1. PtFeRe in P3m1: HSE06 (remark: not the ground state) calculated band gap 0.00 eV
2. Ga6HfMg in P4/mmm: HSE06 calculated band gap 0.00 eV
3. PoAlGaO4 in I-4m2: DSH calculated band gap 3.26 eV
4. CdSb2PbO6 in R3: SCAN+rVV10 calculated band gap 1.61 eV
5. V2ScN3 in Immm, in the unit cell of ScTi2N3: HSE06 calculated band gap 0.00 eV
6. ordered Ga0.5Al0.5N in Pmmn, (100) in-plane biaxial strain of -3%: TASK calculated band gap 3.87 eV
7. Nb2Ta2CN in Pm, in the unit cell of Ta2V2CN: HSE06 calculated band gap 0.00 eV
8. Pb5C4Ge in I-4m2: TPSS calculated band gap 0.00 eV
9. wurtzite ZnSe in P63mc: DD-r2SCANH calculated band gap 2.76 eV; vs lab value: band gap = 2.8 eV (wurtzite)
10. trigonal Se in P3121, +1.12% shear strain between [0001] and [1-100]: HSE06+D3(BJ) calculated band gap 1.49 eV; vs lab value: unstrained Se (hexagonal selenium, P3121): band gap = 1.8 eV (quoted experimental value)
11. Sr2HfPtO6 in C2/m: r2SCAN+D3(BJ)-ATM calculated band gap 2.18 eV
12. InCuTe2 in I-42d, (110) in-plane biaxial strain of -1.5%: revM06 calculated band gap 2.51 eV; vs lab value: unstrained InCuTe2 (chalcopyrite, I-42d): band gap = 0.95 eV (298 K)
13. AlSiTe in R-3m: HSE06 calculated band gap 1.49 eV
14. PtIrSr2N2 in Pmmm: HSE06 calculated band gap 0.00 eV
15. ordered PbZnS0.5TeSe0.5 in Pm: HSE06 calculated band gap 1.24 eV
16. LaSiAl3 in I4mm, in the unit cell of LaGaAl3: HSE06 calculated band gap 0.00 eV
17. NiTeSe in Pmn21, in the unit cell of PdTeSe: PBEsol+DMFT calculated band gap 0.00 eV
18. InAlS3 in C2/m: PBEsol+D3(BJ) calculated band gap 1.44 eV
19. HfMoGa in P4/nmm: r2SCAN calculated band gap 0.00 eV
20. ordered Mg0.5Cd0.5Se0.5Te0.5 in R3m: HSE06 calculated band gap 1.81 eV
21. AlB5N6 in P3m1: HSE06 calculated band gap 4.87 eV
22. Ga2PAs in R-3m: TASK calculated band gap 1.14 eV; vs lab value: Ga2PAs (alloy, F-43m): band gap = 2.0 eV (300 K)
23. Bi2GeSb2Te7 in P-3m1: PBEsol0 calculated band gap 1.11 eV
24. Rh4Fe in I4/m: PBEsol (remark: not the ground state) calculated band gap 0.00 eV
25. CdZn3S3Se in R3m, +3% shear strain between [0001] and [11-20]: B3PW91 calculated band gap 2.64 eV
26. ordered Na0.75Li0.25H in Pm-3m: WC calculated band gap 3.42 eV
27. ZnPt5Se in P4/mmm: LDA calculated band gap 0.00 eV
28. Pb2Ge3 in R3m, in the unit cell of Sn2Ge3: HSE06 calculated band gap 0.00 eV
29. alpha-AlAgO2, -2.25% strain along the [1-100] axis, no transverse cell relaxation: PBEsol calculated band gap 1.48 eV; vs lab value: unstrained AlAgO2 (R-3m): optical gap = 3.6 eV (powder, diffuse reflectance)
30. FeNO2F6 in Cmmm, P = 6 GPa: r2SCAN+D3(BJ) calculated band gap 2.17 eV
31. GaPtHf in P-6m2: HSE06 calculated band gap 0.00 eV
32. Al4BP5 in R3m: TM calculated band gap 1.27 eV